DFT results

Cs4AgAu3O4 (space group Fmm2)
functional: HSE06@PBE
calculated largest Eg near the Fermi energy: 2.692 eV
calculated E_gap (HOMO-LUMO): 2.692 eV

(0001)-oriented Mo2 Nb2 W1 surface (space group R3̄m, No. 166), 9.2 Å thick film
functional: r2SCAN meta-GGA
remark: doubtful: it includes the strain energy of another functional's geometry
surface energy per unit area: 3.41 J/m2

(112̄0)-oriented Ge4 Se1 Sn1 Te4 surface (space group R3m, No. 160), 6.3 Å thick film
functional: TPSS
E_vac − E_CBM: 4.24 eV

(100)-oriented orthorhombic magnesium silicon nitride surface (space group Pna2₁, No. 33), 13.3 Å thick film
functional: LAK
calculated Eg (direct): 2.679 eV
experiment: MgSiN2 (Pna21): smallest direct gap 6.35 eV (film, optical transmittance)

Hf1 N3 Ti1 Zr1 (space group Imm2, No. 44)
functional: revPBE
density of states within about 0.2 eV of the Fermi energy: 0.372 states/eV per atom

Mo1 S2 Se2 W1 (space group P3m1, No. 156), point defect Vac_W× (next to 6 S), 36-atom host supercell
functional: optB88-vdW
calculated E_gap (HOMO-LUMO): 0.057 eV

Mg4SSe3 (space group P-6m2), (11-20) surface, 11.1 Å film
functional: revTPSS
E_vac − E_CBM: 2.85 eV

(110)-oriented half-Heusler NiMnSb surface (space group F4̄3m, No. 216), 10.4 Å thick film
functional: DFT (PBE)
surface energy per unit area: 1.19 J/m2

Cu4 Ge2 Hf3 (space group P6̄2m, No. 189), point defect Vac_Hf×, 27-site supercell, all Δμ = 0 relative to the elemental phases
functional: MACE-MPA-0 (machine-learned potential)
ΔEf: 2.19 eV

Al1 C1 Nb1 Si1 (space group R3m, No. 160), point defect Al_Si×, 28-atom host supercell
functional: r2SCAN meta-GGA
density of states within about 0.4 eV of the Fermi energy: 0.270 states/eV per atom

C6 Si5 Sn1 (space group P31m, No. 157)
functional: PBE+D3(BJ)
hole conductivity effective mass (directional harmonic mean): 0.646 mₑ

L12 FeNi3 (space group Pm-3m), (111) surface, 8.1 Å film
functional: DFT (PBEsol)
total magnetic moment per atom: 1.19 μ_B/atom

Pb3 S2 Se1 (space group C2/m, No. 12)
functional: PW91
calculated bandgap energy: 0.41 eV

(110)-oriented calcium sulfate surface (space group F4̄3m, No. 216), 12.0 Å thick film
functional: PBE+D4
calculated Eg (direct): 4.792 eV

Pd2 Pt1 (space group P3̄m1, No. 164), point defect Vac_Pd× (next to 9 Pd and 3 Pt), 24-atom simulation cell, Pd-rich chemical potentials
functional: PBE+D3(BJ)-ATM
ΔEf: 1.35 eV

Al2 Ga1 In1 O6 (space group P1, No. 1)
functional: r2SCAN meta-GGA
unit cell dimension a: 3.046 Å
b lattice parameter: 5.926 Å
c: 6.334 Å
ρ: 5.155 g/cm³
mean nearest-neighbor separation: 1.854 Å
average nearest-neighbor distance around Ga (CN = 6): 1.999 Å